antifluorite dipotassium oxide was studied in HSE06, where its theoretical least direct gap equals 3.66 eV. Within r²SCAN+rVV10, HfCO4 (P1, triclinic) is found to have a theoretical least direct gap of 4.34 eV. pyrochlore gadolinium ruthenate was studied in HSE06, where its theoretical least direct gap equals 1.77 eV. boron carbide (Cm, monoclinic) was studied in HSE06, where its theoretical least direct gap equals 4.14 eV. Experimentally, B4C (icosahedral, R-3m) has a band gap of 2.0 eV. Rb10MoAs14O2S2I2 (P1, triclinic) was studied in r²SCAN, where its theoretical least direct gap equals 0.47 eV and its theoretical band gap with spin-orbit coupling equals 0.46 eV. Cr3ReO8 (P-3m1) was studied in HSE06, where its theoretical least direct gap equals 0.80 eV. CuFe2Au2F14 (P-1, triclinic) was studied in HSE06, where its theoretical least direct gap equals 3.27 eV. Within HSE06, cotunnite-type zirconium dioxide is found to have a theoretical least direct gap of 4.44 eV. In experiments on ZrO2 (monoclinic, P21/c), the smallest direct gap is 5.3 eV (electron energy loss spectroscopy). GeSeS (P-4, tetragonal) was studied in r²SCAN+rVV10, where its theoretical least direct gap equals 2.21 eV. Within HSE06, Cs4SiTe4 (P-43m, cubic) is found to have a theoretical least direct gap of 2.51 eV. CdCoS2 (R3m) was studied in HSE06, where its theoretical least direct gap equals 2.78 eV. Cd4ZnS5 (R3m, rhombohedral) was studied in HSE06, where its theoretical least direct gap equals 2.20 eV and its theoretical band gap with spin-orbit coupling equals 2.18 eV. ScGaHfO5 (C2/m, monoclinic) was studied in r²SCAN, where its theoretical least direct gap equals 4.72 eV. Sc3MoN4 (P2/c, monoclinic) was studied in HSE06, where its theoretical least direct gap equals 1.46 eV. ZnBeMo2N4 (P3m1, trigonal) was studied in HSE06, where its theoretical least direct gap equals 1.61 eV. Within HSE06, K2TiAs2 (Ibam, orthorhombic) is found to have a theoretical least direct gap of 0.93 eV and a theoretical band gap with spin-orbit coupling of 0.93 eV. Within r²SCAN, ZnAl2B2ON4 (P21) is found to have a theoretical least direct gap of 3.10 eV. Within HSE06, CaCl2F8 (C2/m, monoclinic) is found to have a theoretical least direct gap of 5.13 eV. KAcGe (Pnma) was studied in HSE06, where its theoretical least direct gap equals 0.66 eV and its theoretical band gap with spin-orbit coupling equals 0.65 eV. Within HSE06, Mg3BeFe8O16 (P6_3mc, hexagonal) is found to have a theoretical least direct gap of 3.21 eV. ceria (CeO2) (Fm-3m) was studied in r²SCAN, where its theoretical least direct gap equals 2.30 eV. Measurements on CeO2 (Fm-3m) find a smallest direct gap of 3.27 eV (cubic fluorite, powder, UV-vis absorption). CsBH4 (F-43m) was studied in HSE06, where its theoretical least direct gap equals 6.91 eV. Within r²SCAN+rVV10, RuIrTaSe6 (P-1, triclinic) is found to have a theoretical least direct gap of 0.20 eV. SrCr3O4 (Pm-3n, cubic) was studied in r²SCAN+U, where its theoretical least direct gap equals 1.85 eV and its theoretical band gap with spin-orbit coupling equals 1.85 eV.